Simulation summary

| formula | space group | system | theory | remark | net magnetic moment [μB/atom] | measured |
|---|---|---|---|---|---|---|
| SrCrF6 | P312 | - | r2SCAN meta-GGA | - | 0.25 | - |
| Mn1 Sb2 | #140 | - | HSE06 hybrid DFT | - | 1.27 | - |
| Cd1 Mg1 Mn4 Te6 | #156 | - | r2SCAN meta-GGA | not the ground state | 1.67 | - |
| NiInCu2 | I-4m2 | on the lattice of NiAgCu2 | vdW-DF | - | 0.00 | - |
| Heusler MnFe₂Si | - | +1.2% [110]/[001] shear strain | DFT-LDA | - | 0.75 | unstrained MnFe2Si (L2_1, Fm-3m): saturation moment per atom = 0.583 μB |
| FePt2Ni | Cmmm | - | HSE06 hybrid DFT | - | 1.41 | - |
| Fe1 Mg1 O4 | #30 | - | r²SCAN+SOC | - | 0.33 | - |
| Cr1 Cu3 | #225 | - | HSE06 hybrid DFT | not the ground state | 1.04 | - |
| spinel MgV₂O₄ | #227 | under uniaxial strain of -1.6% in the [001] direction | PBEsol+SOC | not the ground state | 0.55 | - |
| Ti3Cu4 | I4/mmm | +1% biaxial strain in the (001) plane | DFT (PBEsol) | - | 0.04 | - |
| Cr1 Si1 Te3 | #148 | under uniaxial strain of +1.6% in the [11̄00] direction | DFT-LDA | - | 0.60 | unstrained Cr1 Si1 Te3 (layered van der Waals honeycomb, R-3): saturation moment per atom = 0.6 μB (single crystal, 2 K, isothermal magnetization) |
| Eu2 Fe1 H6 | #225 | +1% biaxial (001) strain at constant perpendicular cell length | LC-ωPBE | - | 1.56 | - |
| Cu1 O6 V2 | #2 | under uniaxial strain of -1% in the [001] direction | rev-vdW-DF2+U | - | 0.11 | - |
| Al2 Ga1 Mn1 | #139 | - | LAK | - | 0.68 | - |
| CrMn2Ni | P4/mmm | +1.5% uniaxial strain along [100], other dimensions held | DFT (PBEsol) | doubtful | 1.06 | - |
| hexagonal MnCoGe | - | +1.6% biaxial strain parallel to (101̄0) | DFT (PBEsol) | - | 0.95 | unstrained MnCoGe (Ni2In type, P63/mmc): saturation moment per atom = 0.92 μB |
| Fe1 In1 Nb1 Ni1 | #44 | - | r2SCAN meta-GGA | - | 0.51 | - |
| L21 Co₂MnGa | - | under uniaxial strain of +4.5% in the [111] direction | DFT (PBEsol) | - | 1.02 | unstrained Co2MnGa (L21 full Heusler (Cu2MnAl type), Fm-3m): saturation moment per atom = 1.012 μB (magnetometry) |
| Cr2 Fe1 O6 Sn1 | #146 | - | HSE06 hybrid DFT | - | 0.20 | - |
| Ca2 Co1 In4 Ni1 | #38 | at the lattice parameters of Ca₂NiAuIn₄ | DFT-LDA | - | 0.06 | - |
| B2 MnPd | Pm-3m | - | r²SCAN+rVV10 | not the ground state | 2.28 | - |
| Mg3 Rh1 Sc4 | #123 | - | r²SCAN+rVV10 | doubtful | 0.04 | - |
| Pb4ZnCuO6 | C2/m | - | AM05 | doubtful: the run may have ended in a false, metastable or unconverged electronic or spin state | 0.00 | - |
| Ga1 Mn3 N1 | #221 | - | r²SCAN+rVV10 | - | 1.96 | - |